DFT results

In2GaAlO6 [P-6m2]
functional: SevenNet-l3i5 (machine-learned potential)
second-order elastic constant C44: 95.68 GPa

Al₄TaZr [No. 74]
functional: DFT (PBE)
electronic DOS in a window of about ±0.4 eV centered on the Fermi energy: 0.434 states/eV per atom

CrMoN₂ [No. 194], P-3m1 site ordering, fraction of unlike pairs = 25%
functional: DFT (PBE)
remark: doubtful
mean atomic volume: 9.1 Å3/atom

Na4RuIrO6 [C2]
functional: SevenNet-l3i5 (machine-learned potential)
Hill-averaged shear modulus G_H: 42.65 GPa
E_VRH: 110.9 GPa

TiZrO4 [I-4m2], on the lattice of HfZrO4
functional: GW (G0W0@PBE)
theoretical energy gap: 3.50 eV
expt.: unstrained TiZrO4 (alloy, Pbcn): band gap = 3.65 eV (diffuse reflectance at room temperature)

HfO₈W₃ [No. 71]
functional: r2SCAN meta-GGA
electronic DOS in a window of about ±0.4 eV centered on the Fermi energy: 0.380 states/eV per atom

CoLa₂O₆Ti [No. 225]
functional: rev-vdW-DF2+U
total DOS at the Fermi energy: 0.218 states/eV per atom
spin polarization ratio near the Fermi energy: 100 %
maximum spin magnetic moment on a single atom: 0.876 μB
expt.: CoLa2O6Ti (P21/c): ordered moment = 2.88 μB (for Co, 1.5 K, neutron powder diffraction)

Cd₅PbS₂Se₄ [No. 8], +0.75% axial strain in the [010] direction
functional: r2SCAN meta-GGA
strain energy: 0.165 meV/atom
stress along the uniaxial loading direction (positive for tension): 0.295 GPa

ordered Cd₀.₂Hg₀.₈Te [No. 44]
functional: DFT (PBEsol)
incompressibility: 42 GPa

Zr2InC MAX phase [P63/mmc], +3% biaxial strain in the (0001) plane
functional: r2SCAN meta-GGA
mean atomic volume: 19.2 Å3/atom

GaO₇ScSi₂ [No. 5], external pressure of 15 GPa
functional: B3LYP
theoretical energy gap: 6.87 eV

Cr₁₀FeSb₆ [No. 162]
functional: DFT (PBE)
E_f: 0.38 eV per atom

ordered In₀.₅Ga₀.₅N [No. 166]
functional: PBE+D4
lowest q = 0 optical phonon frequency ν_opt (minus sign if imaginary): 127.8 cm⁻¹

MoN₃TaW [No. 156], under biaxial strain of +1% in the (0001) plane
functional: DFT (PBE)
electronic DOS in a window of about ±0.2 eV centered on the Fermi energy: 0.492 states/eV per atom
strain energy: 3.696 meV/atom
average in-plane stress (tensile positive): 5.935 GPa

Cd₆S₅Se [No. 156]
functional: WC
remark: doubtful: it includes the strain energy of another functional's geometry
E_f: -0.62 eV per atom

ordered Hf₀.₅Zr₀.₅N [No. 123]
functional: LAK
E_f: -1.81 eV per atom

manganese metagermanate (MnGeO₃) [No. 161]
functional: MACE-MPA-0 (machine-learned potential)
lowest q = 0 optical phonon frequency ν_opt (minus sign if imaginary): 138.2 cm⁻¹

CoCu₂Pt [No. 47]
functional: EAM (force field)
Hill-averaged shear modulus G_H: 52.09 GPa
E_VRH: 141.8 GPa
VRH Poisson's ratio: 0.361
speed of sound (longitudinal, polycrystalline): 4.248 km/s
transverse sound velocity v_t of the polycrystalline aggregate: 1.979 km/s
Debye temperature from elastic constants: 290.6 K

cesium hexafluorotitanate(IV) (Cs₂TiF₆) [No. 164], under biaxial strain of +1.5% in the (0001) plane, other dimensions fixed
functional: DFT (PBEsol)
strain energy: 1.528 meV/atom
average in-plane stress (tensile positive): 0.883 GPa

VHfSi2 [Pmmm]
functional: DFT (PBE)
mean atomic volume: 15.3 Å3/atom

AlIn₂N₃ [No. 146]
functional: PET-OMat-S+D3(BJ) (machine-learned potential)
mean atomic volume: 13.8 Å3/atom

elemental sulfur (S) [No. 152], under biaxial strain of +0.8% in the (11-20) plane
functional: PBE+D3(BJ)
strain energy: 0.616 meV/atom
average in-plane stress (tensile positive): 0.557 GPa

Cu₄RbS₃ [No. 123]
functional: WC
remark: doubtful: it includes the strain energy of another functional's geometry
E_f: -0.45 eV per atom

rutile hafnium(IV) oxide
functional: PBE0@PBE
theoretical E_g^dir: 6.502 eV
expt.: HfO2 (monoclinic, P21/c): smallest direct gap = 5.61 eV (powder, 300 K, diffuse reflectance)

AlGa₂In₃P₆ [No. 156], under biaxial strain of -1.2% in the (0001) plane
functional: rev-vdW-DF2
theoretical energy gap: 0.74 eV

BaLaTi2O6 [Fm-3m], on the lattice of BaLaFe2O6
functional: DFT-LDA
theoretical energy gap: 0.00 eV

D0a Ni₃Ta, uniaxially strained by -3.6% along [010], zero transverse strain
functional: PET-OMat-S (machine-learned potential)
strain energy: 21.74 meV/atom
stress along the uniaxial loading direction (positive for tension): -16.68 GPa

CdS₃Zn₂ [No. 44], under biaxial strain of +0.5% in the (100) plane
functional: DFT (PBE)
remark: without LO-TO splitting
top zone-centre optical mode: 306 cm⁻¹

silicon(IV) oxide (SiO₂) [No. 20], under biaxial strain of -2% in the (001) plane
functional: BKS (force field)
strain energy: 2.128 meV/atom
average in-plane stress (tensile positive): -1.189 GPa

Mo₂O₁₂TeW [No. 8], under biaxial strain of -1% in the (001) plane
functional: optB88-vdW
remark: doubtful
reciprocal of the direction-averaged inverse hole effective mass: 1.573 mₑ

SSeZr, two-dimensional (2D) nanosheet, +2% in-plane biaxial strain
functional: DFT (PBE)
lowest q = 0 optical phonon frequency ν_opt (minus sign if imaginary): 102.1 cm⁻¹

AgCu₂Pd [No. 123], under biaxial strain of -0.75% in the (001) plane
functional: EAM (force field)
mean atomic volume: 14.1 Å3/atom